Computed values

Q: What does LDA give for the (100) surface of YScSb (space group P4/nmm) (8.6 Å film)?
A: The DOS near EF (about ±0.2 eV) is 1.264 states/eV per atom.

Task: estimate the r2SCAN result for Mg2Zn4S5Se (space group No. 8).
Answer: unit cell dimension a 14.47 angstrom, lattice parameter b 3.906 angstrom and c-axis length 9.310 angstrom

Task: estimate the HSE06 result for a (11-20)-oriented delafossite ScCuO2 surface (space group No. 166) (8.0 Å thick film).
Answer: E_surf 1.13 J/m^2

Q: What does HSE06 give for Cd2HgZn3Se6 (space group Cm)?
A: The theoretical max. energy gap near EF is 1.436 eV and the theoretical E_LUMO − E_HOMO is 1.436 eV.

Q: What does PBEsol give for a (0001)-oriented VCo3 surface (space group No. 166) (13.9 Å thick film) (remark: doubtful)?
A: The DOS near EF (about ±0.2 eV) is 1.004 states/eV per atom, the spin polarisation in the vicinity of the Fermi level is -22.79 % and the highest spin magnetic moment among all atomic sites is 1.183 μ_B.

Q: What does r2SCAN give for Ru2Co3Ni5 (space group No. 156)?
A: The DOS near EF (about ±0.4 eV) is 1.099 states/eV per atom, the spin polarisation in the vicinity of the Fermi level is -38.55 % and the highest spin magnetic moment among all atomic sites is 1.961 μ_B.

Task: estimate the DD-RSH-CAM result for elpasolite-type K2LiFeF6 (space group Fm-3m).
Answer: theoretical max. energy gap near EF 11.47 eV, theoretical E_LUMO − E_HOMO 11.47 eV and highest spin magnetic moment among all atomic sites 4.491 μ_B

Q: What does PBEsol give for the (001) surface of ZrTaO4 (space group P21/c) (5.3 Å film)?
A: The theoretical Eg is 0.00 eV.

Q: What does SevenNet-0 (machine-learned potential) give for the neutral Te vacancy (V_Te) (site 3 of 5) in La4SbTe7 (space group No. 115) (24-site supercell, all Δμ = 0 relative to the elemental phases)?
A: The formation energy E_f is 0.47 eV.

Task: estimate the HSE06 result for a (110)-oriented V3CoNi2 surface (space group No. 123) (5.3 Å thick film).
Answer: DOS near EF (about ±0.2 eV) 0.883 states/eV per atom

Task: estimate the WC result for MgYIr4 (space group No. 216).
Answer: DOS near EF (about ±0.4 eV) 0.817 states/eV per atom

Q: What does HSE06 give for a neutral In vacancy (4-fold site) in RhIn2S4 (space group Imma) (28-atom cell, from the pure elements) (remark: doubtful: it includes the strain energy of another functional's geometry)?
A: The formation energy E_f is 0.15 eV.

Q: What does HSE06 give for a (100)-oriented InGa4As5 surface (space group No. 119) (8.1 Å thick film)?
A: The mean nearest-neighbour (NN) spacing is 2.463 angstrom, the slab thickness d between the centres of the outermost atoms is 6.756 angstrom and the minimum atomic pair distance r_min is 2.425 angstrom.

Q: What does r2SCAN give for a sheet of CoSb2O3Br2?
A: The highest spin magnetic moment among all atomic sites is 2.544 μ_B.

Task: estimate the r2SCAN result for a neutral Nb-on-Ta antisite (Nb_Ta) (site 2 of 2) in Ta2Nb3VC3 (space group No. 156) (36-site supercell, all Δμ = 0 relative to the elemental phases).
Answer: formation energy E_f 0.18 eV

Task: estimate the MS2 result for a (11-20)-oriented PbSnPo2 surface (space group No. 166) (9.2 Å thick film).
Answer: valence band maximum below the vacuum level 4.42 eV

Task: estimate the r2SCAN result for Pu3Ga (space group No. 221) (remark: not the ground state; doubtful: it includes the strain energy of another functional's geometry).
Answer: E_form -0.46 eV atom⁻¹
Experimentally, Pu3Ga (Pm-3m) has a formation enthalpy of -158.2 kJ/mol (solution calorimetry).

Task: estimate the HSE06 result for a (100)-oriented IrPdGe2 surface (space group No. 31) (5.4 Å thick film).
Answer: electron work function 4.70 eV

Task: estimate the rMS-RPBEl result for a neutral Au-on-Zn antisite (Au_Zn) in Mg2Sc2Au2AgZn (space group No. 115) (supercell of 32 atoms).
Answer: DOS near EF (about ±0.4 eV) 0.501 states/eV per atom

Task: estimate the r2SCAN+rVV10 result for a (101)-oriented Co2Cu5 surface (space group No. 139) (10.0 Å thick film).
Answer: net magnetization 0.54 μ_B/atom

Task: estimate the r2SCANh result for the neutral P vacancy (V_P) (site 4 of 4) in In6AlP7 (space group No. 8) (supercell of 28 atoms) (remark: doubtful: the moment doesn't fit the electron count, so bands are partly filled on this k-mesh).
Answer: theoretical max. energy gap near EF 0.525 eV, theoretical E_LUMO − E_HOMO 0.000 eV, total magnetic moment per cell 0.750 μ_B and highest spin magnetic moment among all atomic sites 0.083 μ_B

Q: What does PBEsol give for TiNi3Zn2 (space group No. 164)?
A: The bulk modulus B0 is 176 GPa.

Task: estimate the PBEsol result for Nb substituting for Cd (Nb_Cd) in wurtzite cadmium(II) selenide (space group No. 186) (12.5% Nb-doped) (remark: doubtful: the moment doesn't fit the electron count, so bands are partly filled on this k-mesh).
Answer: total magnetic moment per cell 2.594 μ_B and highest spin magnetic moment among all atomic sites 1.535 μ_B

Task: estimate the r2SCAN result for a (11-20)-oriented In3AlN3P surface (space group No. 156) (8.9 Å thick film).
Answer: mean nearest-neighbour (NN) spacing 2.073 angstrom, slab thickness d between the centres of the outermost atoms 8.785 angstrom and minimum atomic pair distance r_min 1.784 angstrom